rocksalt germanium(II) telluride by PBE → average volume per atom 27.0 Å³/atom [experiment: volume 27.27 Å³/atom (diffraction)]
Pd2PtNiGe2 (P-6m2) by PET-OMat-S (machine-learned potential) → VRH shear modulus G 32.72 GPa, polycrystalline Young's modulus (Hill) 91.93 GPa, c11 240.2 GPa, c12 188.8 GPa, c13 120.2 GPa, c33 171.5 GPa
TiSiO4 (titanium orthosilicate) (Cmmm) by MACE-MPA-0 (machine-learned potential) → average volume per atom 9.3 Å³/atom
VHfCN (R3m), uniaxial [1-100] strain of +1% by PET-OMat-S (machine-learned potential) → E(ε) − E(0) 1.203 meV atom⁻¹, uniaxial normal stress (compression negative) 3.627 GPa
Bi2RuTiO6 (R-3) by PBEsol → average volume per atom 11.8 Å³/atom
NaGaSeTe (P-6m2), fixed InGaSeTe cell by r2SCAN+D3(BJ) → computed band gap 0.00 eV
Y6ScInN8 (C2/m) by PBE → hole conductivity effective mass (directional harmonic mean) 0.505 m₀
Cd4ZnHgSe2Te4 (P3m1) by PET-OMAD-S (machine-learned potential) → bulk modulus B0 44 GPa
NaCl-type sodium iodide, -4.5% [111] uniaxial strain, lateral dimensions fixed by PBE+D3 → hole conductivity effective mass (directional harmonic mean) 0.710 m₀, E(ε) − E(0) 6.131 meV atom⁻¹, uniaxial normal stress (compression negative) -1.397 GPa
Mg3Zn2O5 (Immm) by PBE+D3(BJ) → electron band mass 0.29 m₀
InGa2Al2N5 (Cm), uniaxial [001] strain of +2.4% by PBEsol → maximum first-shell bond length around indium 2.146 Å, mean transverse normal strain -0.833 %
GdAuAs (Pnma) by PBE+U → average volume per atom 21.7 Å³/atom
Ti2MoRu (P4/mmm) by MACE-MPA-0 (machine-learned potential) → bulk modulus B0 170 GPa
HfTaCN (R3m) by r2SCAN → mean density of states in a window of roughly ±0.2 eV centred on EF 0.279 states/eV per atom, average vF 8.054 10⁵ m/s
Al2O3 (aluminum(III) oxide) (R3m), uniaxial [0001] strain of -1.2% by PBE+D4 → electron band mass 0.36 m₀
monoclinic tungstia (P21/c), +4.5% biaxial strain parallel to (001) by PET-OMat-S (machine-learned potential) → average volume per atom 15.4 Å³/atom [experiment: unstrained WO3 (P21/c): volume 13.24 Å³/atom (diffraction)]
MnBiS2Cl (C2/m), +2% biaxial strain parallel to (001) by SCAN → net magnetization 1.00 μB/atom
ZrPtS4, freestanding sheet by r2SCAN → ionization potential (IP) 6.36 eV
MnSbTe3 (C2/m) by rev-vdW-DF2 → crystallographic density Dx 6.382 g/cm^3, avg. NN distance rNN 2.727 Å, lattice parameter a 7.313 Å, lattice parameter b 12.37 Å, lattice constant c 6.763 Å, conventional unit-cell parameter β 107.8 degrees
alpha-trilithium nitride, +1% biaxial strain in (0001), no Poisson relaxation by PET-OMAD-S+D3(BJ) (machine-learned potential) → E(ε) − E(0) 0.988 meV atom⁻¹, average in-plane normal stress (+ tensile, − compressive) 1.548 GPa
alpha-SnO (P4/nmm), -1% biaxial strain in the (001) plane by LDA (remark: without LO-TO splitting) → ω_max(Γ) 490 1/cm
WMoSe2Te2 (P3m1) by PBE+D3(BJ) → hole conductivity effective mass (directional harmonic mean) 1.032 m₀
InGaTe2H2 (Pmm2) by PBEsol → average volume per atom 18.9 Å³/atom
BaSr2O3 (P-3m1), uniaxial [0001] strain of -3% by RPBE → computed smallest valence-to-conduction band gap at the same k-point 2.839 eV